Crystal, Symmetry, Case, Theory, Remark, Result, experimental value
NbTaRb2O6, Pmm2, -, LAK, -, electron band mass 0.59 mₑ, -
MoReO6, P4mm, -, r2SCAN meta-GGA, without LO-TO splitting, ω_max(Γ) 944 cm^-1, -
Sr2AsF, P4/mmm, biaxially strained by -3% in the (001) plane, r2SCAN meta-GGA, -, volume per atom 25 Å³ per atom, -
Ti2ZrHfSi4, Pm, uniaxial strain ∥ [010]: +3%, AM05, "doubtful: the k-mesh, or the interpolation on it, may be too coarse", DOS near EF (about ±0.2 eV) 0.269 states/eV per atom, -
Pb3GeSe4, P4/mmm, -, GFN1-xTB (tight binding), -, minimum optical phonon frequency ω_min at the Γ point (imaginary modes negative) -202.0 cm^-1, -
ScTaIr6B, F-43m, -, MACE-MPA-0 (machine-learned potential), -, enthalpy of formation -0.7 eV/atom, -
TaZrN, P4/nmm, -, PET-OMat-S (machine-learned potential), -, volume per atom 15 Å³ per atom, -
Sn2CuAu, P-3m1, -, PET-OMAD-S (machine-learned potential), -, elastic constant C44 36.33 GPa, -
LiBiO3, R-3, -, DFT (PBEsol), -, computed minimum direct band gap 1.414 eV, LiBiO3 (Pccn): optical gap 1.8 eV (diffuse reflectance)
Al2YbGdO6, P-3m1, -, r2SCAN meta-GGA, 4f moments left out, maximum site-projected spin moment 6.741 μ_B, -
GaPtLi2, F-43m, -, SevenNet-l3i5 (machine-learned potential), -, volume per atom 14 Å³ per atom, volume 13.97 Å³/atom (diffraction)
wurtzite CdTe, P63mc, -, r2SCAN meta-GGA, -, elastic constant C33 70.40 GPa; elastic constant C44 11.40 GPa; isotropic Poisson ratio (VRH) 0.349; longitudinal acoustic velocity (polycrystalline average) 3.217 km s⁻¹; transverse acoustic velocity vT in polycrystalline form 1.551 km s⁻¹; Debye temperature derived from elastic moduli 158.2 K, "CdTe (F-43m): longitudinal speed of sound 3.08 km/s; CdTe (cubic, F-43m): Debye temperature 160 K; CdTe (zincblende, F-43m): Poisson's ratio 0.41, transverse speed of sound 1.7 km/s (300 K)"
Co7Hf4Ge6, Im-3m, under +4.5% shear between [110] and [001], DFT (PBEsol), -, DOS near EF (about ±0.4 eV) 0.451 states/eV per atom; strain energy 11.37 meV atom⁻¹; stress in shear 5.915 GPa, -
Ni3Zn3In2, Pmm2, -, DFT (PBE), -, DOS near EF (about ±0.2 eV) 0.527 states/eV per atom, -
Mg4AsI5, P-62m, -, vdW-DF-cx, -, electron band mass 0.22 mₑ, -
InCo2Zr2, P4/mbm, -, DFT (PBE), -, unit-cell edge length a 7.205 angstrom; c lattice constant 3.294 angstrom, "a = 7.205, c = 3.316 Å (powder, X-ray diffraction)"